* Y₂HfTiO₇ [Cm]: DFT (PBEsol) average volume per atom 15.3 Å³ per atom
* AlBN₂ [P6̄m2]: rev-vdW-DF2 computed VBM–CBM gap 1.80 eV
* KNiW2O8 [P-3m1]: PBE+U unit-cell parameter a 5.856 Å, length of lattice vector c 7.208 Å
* LiRu₆P₄ [P6̄m2]: DFT (PBE) ρ 8.160 g/cm3, mean nearest-neighbour (NN) spacing 2.409 Å, unit-cell parameter a 7.064 Å, length of lattice vector c 3.471 Å, mean radius of the first coordination shell around the ruthenium site 2.563 Å
* 1T-tin diselenide [P3̄m1], biaxially strained by +2% in the (0001) plane, cell otherwise fixed: GW (G0W0 from PBE) computed VBM–CBM gap 0.67 eV [experiment: unstrained SnSe2 (P-3m1): band gap = 1.31 eV (indirect absorption edge at 5-300 K)]
* Ca₂YCP [P4/mmm]: PET-OMAD-S (machine-learned potential) average volume per atom 21.7 Å³ per atom
* HgZn₃S₄ [Pm], biaxially strained by +3% in the (010) plane, cell otherwise fixed: HSE06@PBE computed lowest direct bandgap 1.854 eV
* Ga₂S₂Te [I4₁md]: DFT-LDA CBM effective mass 0.36 m₀
* CoNiSi₄ [P4/nmm]: RPBE average volume per atom 13.2 Å³ per atom
* FeBN₂ [P3̄m1]: rev-vdW-DF2 (remark: doubtful) minimum distance from Fe to its nearest neighbors 1.725 Å, longest Fe–X distance (X = first-shell neighbor) 1.725 Å
* In₂SeS [R3m]: DFT-LDA (remark: doubtful: it includes the strain energy of another functional's geometry) enthalpy of formation -0.52 eV per atom
* PdNiSi₂ [P4mm], at p = 1.5 GPa: DFT (PBEsol) lowest zone-centre optic mode frequency (negative when imaginary) 155.6 cm-1
* SnSi₃Ge₄ [Amm2], (010) biaxial strain, ε = -3%: PET-OMAD-S (machine-learned potential) average volume per atom 22.1 Å³ per atom
* Na₂Li₂SSe [R3m]: HSE06@PBE computed VBM–CBM gap 3.60 eV
* cubic perovskite CsCdF3 [Pm-3m], +1.2% shear strain between [001] and [110]: HSE06@PBE computed lowest direct bandgap 6.316 eV
* YAgMnO₄ [Pbcm]: PBE+U max. atomic spin moment m_s 3.210 Bohr magnetons